DFT results

Compound; Symmetry; Case; Functional; Result; expt.
ordered Mg0.5Zn0.5O; P4/mmm; uniaxially strained by -3% along [100]; PBEsol; calculated direct band gap 2.797 eV; Mg0.5Zn0.5O (alloy, P63mc): band gap = 4.5 eV (film)
La-Pd compound LaPd; Cmcm; -; PBEsol; "D_calc 8.304 g/cm^3; mean distance to the closest neighbouring atom 3.004 Å; lattice constant a 3.923 Å; unit-cell parameter b 10.91 Å; lattice parameter c 4.583 Å; mean bond length between the Pd site and its 9 nearest neighbours 3.052 Å"; a = 3.947, b = 11.036, c = 4.663 Å (Guinier powder diffraction, on the paper's own axes)
wurtzite AlP; P63mc; -; r²SCAN; "D_calc 2.348 g/cm^3; mean distance to the closest neighbouring atom 2.367 Å; lattice constant a 3.862 Å; lattice parameter c 6.346 Å; minimum nearest-neighbour distance for Al 2.367 Å"; AlP (F-43m): density = 2.42 g/cm³
MnZnSe2; P3m1; -2.4% biaxial strain in the (11-20) plane; r²SCAN; largest local magnetic moment (spin contribution) 4.401 μ_B; -
Hf2Al3C4; P63/mmc; +5.4% shear strain between [0001] and [1-100]; r²SCAN; calculated bandgap energy 0.00 eV; -
K2FeSe2O6; R-3m; -; PBE+U; net magnetization 0.00 μB/atom; -
ordered Sn0.5Si0.5O2; Cmmm; -; GW (G0W0@PBEsol); calculated bandgap energy 3.72 eV; -
MgFBr; P6_3/mmc; uniaxially strained by +2.4% along [1-100]; r²SCAN; "lattice constant a 4.679 Å; lattice parameter c 7.441 Å; D_calc 2.970 g/cm^3; mean distance to the closest neighbouring atom 2.126 Å; shortest center-to-vertex distance in the Mg coordination polyhedron 1.861 Å; distance from Mg to its farthest first-shell neighbor 1.861 Å"; -